{"formula": "B3 calcium monotelluride", "xc": "RS-DDH", "calculated minimum vertical band gap [eV]": 4.549}
{"formula": "Pd2AuZn3", "sg": "P4/mmm", "case": "at 10 GPa", "xc": "HISS", "remark": "without LO-TO splitting", "highest phonon wavenumber at q = 0 (without LO–TO splitting) [cm-1]": 226}
{"formula": "CsF6KPb", "sg": "#156", "case": "under biaxial strain of -3% in the (0001) plane", "xc": "DFT-r2SCAN", "average electronic part of the relative permittivity": 2.308, "n_avg (long-wavelength limit, mean over directions)": 1.519, "extraordinary minus ordinary refractive index": -0.018}
{"formula": "Ga2Al2N3P", "sg": "Cmm2", "case": "+0.5% biaxial strain in the (001) plane", "xc": "DFT-PBEsol", "remark": "without LO-TO splitting", "highest phonon wavenumber at q = 0 (without LO–TO splitting) [cm-1]": 593}
{"formula": "Bi2K2O5", "sg": "#1", "xc": "MACE-MPA-0 (machine-learned potential)", "K_0 [GPa]": 24}
{"formula": "Cu2InGaSe4", "sg": "I-4", "xc": "HISS+SOC", "calculated E_g [eV]": 1.58}
{"formula": "ordered NaCd0.5Zn1.5Al0.5Ga0.5Te4", "sg": "#1", "xc": "DFT-HSE06", "calculated minimum vertical band gap [eV]": 2.158}
{"formula": "Ir2Nb3V3", "sg": "#155", "xc": "RPA@r2SCAN", "heat of formation [eV/atom]": -0.45}
{"formula": "SnTe", "sg": "R-3m", "xc": "optPBE-vdW", "remark": "without LO-TO splitting", "highest phonon wavenumber at q = 0 (without LO–TO splitting) [cm-1]": 160}
{"formula": "FeMn2Ni", "sg": "#25", "case": "at a pressure of 6 GPa", "xc": "DFT-r2SCAN", "remark": "without LO-TO splitting", "highest phonon wavenumber at q = 0 (without LO–TO splitting) [cm-1]": 347}
{"formula": "AlNNb2", "sg": "#166", "xc": "MS-B86bl", "atomic volume [A^3/atom]": 14.2}
{"formula": "S2Se4Zr3", "sg": "#156", "xc": "OFR2", "calculated E_g [eV]": 0.51}
{"formula": "Ag2GeSeTe3Zn", "sg": "#8", "case": "in the Ag2CdGeSeTe3 lattice", "xc": "DFT-r2SCAN", "N(E) within ~0.2 eV of E_F [states/eV per atom]": 0.061}
{"formula": "Sr2ZnO3", "sg": "Immm", "xc": "M06-HF", "calculated E_g [eV]": 8.72}
{"formula": "InN2Ti4Zn", "sg": "#187", "case": "ε_[1-100] = -2%, uniaxial", "xc": "DFT-r2SCAN", "atomic volume [A^3/atom]": 13.5}
{"formula": "magnesium tin nitride", "sg": "#141", "xc": "PET-OMat-S (machine-learned potential)", "heat of formation [eV/atom]": -0.29}
{"formula": "ordered RbK0.5Na0.5PtC2", "sg": "#8", "xc": "r2SCAN+D3(BJ)", "remark": "doubtful", "average electronic part of the relative permittivity": 7.496, "n_avg (long-wavelength limit, mean over directions)": 2.738}
{"formula": "Mo3Nb5", "sg": "#123", "xc": "WC", "N(E) within ~0.2 eV of E_F [states/eV per atom]": 0.768}
{"formula": "Cu2GeS2Se", "sg": "Imm2", "case": "+1% biaxial strain in the (001) plane", "xc": "DFT-PBEsol", "atomic volume [A^3/atom]": 19.1}
{"formula": "NiRuY2Zn", "sg": "#44", "case": "under biaxial strain of +1% in the (001) plane", "xc": "r2SCAN+rVV10", "N(E) within ~0.2 eV of E_F [states/eV per atom]": 0.649, "strain energy E_s [meV per atom]": 1.908, "average in-plane stress (σ_xx + σ_yy)/2 (tensile > 0) [GPa]": 1.461}
{"formula": "Ga5NP4", "sg": "#82", "xc": "DFT-PBEsol", "n_avg (long-wavelength limit, mean over directions)": 3.238}
{"formula": "strontium hexafluorozirconate", "sg": "#67", "xc": "r2SCAN+D3(BJ)", "remark": "without LO-TO splitting", "highest phonon wavenumber at q = 0 (without LO–TO splitting) [cm-1]": 576}
{"formula": "Sc2IrZn", "sg": "Fm-3m", "xc": "DFT-HSE06", "calculated E_g [eV]": 0.00}
{"formula": "Cu2SnS3", "sg": "Imm2", "xc": "DFT-PBEsol", "atomic volume [A^3/atom]": 19.5, "experimental value": "Cu2SnS3 (Cc): volume 20.06 Å³/atom (293 K, diffraction)"}